DFT results

| Formula | Space group | observed | Method | Result |
|---|---|---|---|---|
| VBr2 | P-3m1 | - | r2SCAN+U+rVV10 | electron density-of-states effective mass 6.05 m_0; minimum energy separation to the next conduction band for states near the CBM 0.01 eV; smallest principal value of the conduction-band effective mass tensor 2.98 m_0; heaviest principal electron mass 4.08 m_0; interband spacing to the next-higher band at the electron band edge 0.06 eV; hole DOS mass 6.53 m_0 |
| Ca2CuO3 | Immm | volume = 12.56 Å³/atom (diffraction) | r2SCAN+rVV10 | mean atomic volume 12 A^3/atom |
| Ta₃In | Pm3̄n, #223 | - | r2SCAN meta-GGA | formation energy per atom 0.1 eV/atom |
| NiBeSi₃ | P3m1, #156 | - | r2SCAN meta-GGA | mean atomic volume 15 A^3/atom |
| Ca2Mo3N7 | P-421m | - | r2SCAN meta-GGA | formation energy per atom -0.7 eV/atom |
| Sc₂SeSI₂ | Pmm2, #25 | - | vdW-DF-cx | formation energy per atom -1.6 eV/atom |
| Ca6Ni2Si | P-3m1 | - | r2SCAN meta-GGA | mean atomic volume 32 A^3/atom |
| BaPdSbF | P4/nmm, #129 | - | r2SCAN+rVV10 | ρ_calc 6.92 g/cm³; decomposition energy (negative if stable) 43 meV atom⁻¹; cohesive energy Ec 4.67 eV/atom; Fermi-level density of states 0.39 per eV per atom |
| Nd₂Ti₂O₇ | Fd3̄m, #227 | - | r2SCAN meta-GGA | formation energy per atom -3.6 eV/atom |
| BaTaNbO₆ | P3̄, #147 | - | PBEsol, at 300 K with vibrations | PBEsol volume at 300 K including vibrational effects 15.50 A^3/atom |
| AsOBr | C2 | - | r2SCAN+D4 | formation energy per atom -0.9 eV/atom |
| AuSiSb | R3m, #160 | - | r2SCAN meta-GGA | mean atomic volume 28 A^3/atom |